Computed values

Li₂Mn₃GaO₈ (space group R3̄m), at 16 GPa
functional: DFT-r2SCAN
magnetic moment: 0.57 μB/atom

BiFe₂SbO₆ (space group Cm), -1% biaxial strain in the (100) plane
functional: PW91
magnetic moment: 0.99 μB/atom

LiCoSc₂ (space group Fm3̄m), on the lattice of LiRhSc2
functional: DFT (LDA)
magnetic moment: 0.00 μB/atom

FeF₃ (space group Pm3̄m), -0.8% biaxial strain in the (001) plane
functional: DFT-PBEsol
magnetic moment: 1.23 μB/atom

HgFeAl4O8 (space group F-43m)
functional: r2SCAN+rVV10
magnetic moment: 0.29 μB/atom

Sr₂TiRuO₆ (space group P4/mmm)
functional: DFT (LDA)
magnetic moment: 0.00 μB/atom

cubic SrCoO₃
functional: DFT-PBEsol
magnetic moment: 0.48 μB/atom
lab value: saturation moment per atom 0.5 μB (cubic perovskite)

ZrTiN2 (space group P-6m2)
functional: DFT-PBE
magnetic moment: 0.14 μB/atom

Fe3NiN (space group Pm-3m)
functional: DFT (LDA)
magnetic moment: 1.22 μB/atom
lab value: saturation moment per atom 1.43 μB (powder)

Co₉Zn₂In (space group I4mm)
functional: DFT-PBE
magnetic moment: 1.09 μB/atom

Nb₄MnC₂S₄ (space group P2/m), +2% uniaxial strain along [100]
functional: DFT-PBEsol
magnetic moment: 0.15 μB/atom

EuMoB₂ (space group Imma)
functional: PBE+U
magnetic moment: 1.75 μB/atom

Li₂NiW₂O₈ (space group P1̄), +2% biaxial strain in the (010) plane
functional: DFT-PBE
magnetic moment: 0.15 μB/atom

Fe₄Co₃Ni (space group P4/mmm), +1.5% uniaxial strain along [110], other dimensions held
functional: WC
magnetic moment: 2.14 μB/atom

MnNbP2 (space group P-3m1), at 3 GPa
functional: rSCAN
magnetic moment: 0.58 μB/atom

Co₂WMoO₈ (space group P2), -3.6% uniaxial strain along [100]
functional: HSE03
magnetic moment: 0.33 μB/atom